Computed values

We ran DFT-PBEsol on a (11-20)-oriented ordered AlP0.5As0.5 surface (P3m1) (5.9 Å film) and found that its surface energy is 0.86 J/m2.

When IrNiGeSi (Pmm2) is calculated with DFT (LDA), the theoretical band gap is 0.00 eV.

When a (001)-oriented Ru2Si surface (Pnma) (14.8 Å film) is calculated with optB86b-vdW (remark: doubtful: it includes the strain energy of another functional's geometry), the surface energy is 2.72 J/m2.

We ran HSE06@PBE on ordered Cd0.25Zn0.75S (P3m1) and found that its theoretical smallest direct gap is 2.509 eV. When Cd0.25Zn0.75S (alloy, P63mc) is measured, the band gap is 3.2 eV (film, optical absorption).

When a free-standing 2D crystal of ordered PtS0.5Se1.5 (Pm) (2 layers) is calculated with optB88-vdW (remark: doubtful), the electron affinity is 4.53 eV.

We ran DFT (r2SCAN) on a (11-20)-oriented PbTh surface (R-3m) (5.2 Å film) and found that its surface energy is 0.93 J/m2.

We ran SevenNet-l3i5 (machine-learned potential) on a (11-20)-oriented NbSiC2 surface (R3m) (8.0 Å film) and found that its surface energy is 1.65 J/m2.

When a neutral vacancy on the gallium sublattice (V_Ga) (next to 3 La and 6 Mg) in Ga2TlLa3Mg3 (P3) (27-atom cell, from the pure elements) is calculated with DFT (LDA) (remark: doubtful: it includes the strain energy of another functional's geometry), the formation energy is 2.11 eV.

When a thin film exposing the (110) face of SnTiS4 (about 8 Å thick (on the ordered crystal's own axes)) is calculated with DFT (r2SCAN), the theoretical band gap is 0.85 eV.

When an antimony atom occupying a silicon lattice site (Sb_Si) in β-silicon nitride (1 in 12) is calculated with mBJ (remark: doubtful), the net spin moment of the cell is 0.500 μB and the largest spin moment on one atom is 0.108 μB.

When Li2ZnSi3 (P3m1) is calculated with PET-OMat-S (machine-learned potential), the shear modulus (Hill average) is 42.18 GPa, the Young's modulus (Hill average) is 104.4 GPa, the elastic constant C11 is 131.4 GPa, the elastic constant C12 is 60.73 GPa, the elastic constant C13 is 23.93 GPa and the elastic constant C33 is 122.7 GPa.

We ran revPBE+D3(BJ) on a sheet of LaOI (P4/nmm) (2 layers) and found that its ionization potential is 6.42 eV.

When a (100)-oriented SnHfO4 surface (Cmmm) (6.7 Å film) is calculated with DFT (r2SCAN), the surface energy is 1.04 J/m2.

We ran DFT-PBEsol on the (010) surface of TiTa (Cmmm) (9.3 Å film) (remark: doubtful: it includes the strain energy of another functional's geometry) and found that its surface energy is 2.27 J/m2.

When the (110) surface of TiRhCoAl (P4mm) (6.4 Å film) is calculated with DFT (r2SCAN) (remark: doubtful: it includes the strain energy of another functional's geometry), the surface energy is 1.85 J/m2.

When a sheet of Bi2Te3 (R-3m) (1 layer) is calculated with PBE+D3, the electron affinity is 4.48 eV. In the lab, Bi2Te3 (R-3m) shows an electron affinity of 5.2 eV.

When the (110) surface plane of niobium monoxide (NbO) (Pm-3m) (6.9 Å film) is calculated with DFT-PBE (remark: doubtful: it includes the strain energy of another functional's geometry), the surface energy is 2.50 J/m2.

When a neutral vacancy on the tantalum sublattice (V_Ta) (site 2 of 2) in tetratantalum hafnium pentacarbide (HfTa4C5) (Immm) (30-atom cell) is calculated with DFT-PBE, the mean outward shift of the defect site's first shell of neighbours is 0.073 Å and the largest shift of a host atom is 0.091 Å.

We ran PW91 on a (110)-oriented B2 RhMn surface (16.9 Å film) (remark: doubtful: it includes the strain energy of another functional's geometry) and found that its surface energy is 2.11 J/m2.

When a free-standing 2D crystal of MoWS2Se2 (Cm) (5 layers) is calculated with DFT-PBEsol, the electron affinity is 4.15 eV.

When Zr2SnPtS8 (C2/m) is calculated with DFT (LDA), the hole mass (harmonic mean over directions) is 0.477 m_e.

When neutral antisite molybdenum on the niobium sublattice (Mo_Nb) in Al10MoNb (R-3) (48-atom cell, from the pure elements) is calculated with DFT-PBE, the formation energy is 0.07 eV.

We ran DFT-PBE on a neutral vacancy on the aluminum sublattice (V_Al) in CuAl (P-6m2) (36-atom cell) and found that its mean outward shift of the defect site's first shell of neighbours is -0.033 Å and its largest shift of a host atom is 0.066 Å.

We ran DFT (r2SCAN) on a neutral native oxygen interstitial (O_i) in VTiO4 (Cmmm) (24-atom cell, from the pure elements) (remark: doubtful: it includes the strain energy of another functional's geometry) and found that its formation energy is 1.33 eV.

When half-Heusler NiYSb is calculated with r2SCAN+rVV10, the longitudinal speed of sound in a polycrystal is 5.103 km/s, the transverse speed of sound in a polycrystal is 2.980 km/s and the elastic Debye temperature is 357.3 K.

When B2NP (R3m) is calculated with SevenNet-0 (machine-learned potential), the formation energy is -0.33 eV/atom.

When a (001)-oriented monoclinic cobalt diantimonide surface (5.8 Å film) is calculated with DFT-PBEsol, the work function is 4.28 eV.

We ran DFT-PBE on a (010)-oriented scrutinyite-type tin dioxide surface (5.8 Å film) and found that its surface energy is 1.27 J/m2.

When neutral antisite carbon on the germanium sublattice (C_Ge) (site 3 of 7) in Ge7C (P3m1) (32-atom cell, C-rich) is calculated with DFT-PBEsol, the formation energy is 2.32 eV.

We ran PET-OMat-S (machine-learned potential) on NbHfTa4C6 (Cmmm) and found that its bulk modulus is 293 GPa.

We ran DFT-PBEsol on Zr2Hf2CN3 (Imm2) and found that its density of states within about 0.4 eV of the Fermi level is 0.253 states/eV per atom.

We ran DFT-PBEsol on Ni2PtCoSi4 (P2_1/m) and found that its lattice constant a is 7.761 Å, its lattice constant b is 3.358 Å, its lattice constant c is 7.787 Å, its density is 7.956 g/cm³, its mean distance to the nearest neighbour is 2.293 Å and its β of the conventional cell is 95.75 °.